PuRh2 in Fd-3m
functional: PBEsol
lattice parameter along the a axis: 7.411 Å
observed: a = 7.488 Å (MgCu2 type)

quadruple perovskite Cu3Fe4LaO12
functional: OFR2
electronic DOS in a window of about ±0.4 eV centered on the Fermi energy: 0.484 states/eV per atom
spin polarisation of the electronic states near the Fermi level: -32.63 %
highest spin magnetic moment among all atomic sites: 2.788 μB
observed: ordered moment 4 μB (for Fe, 50 K, neutron powder diffraction)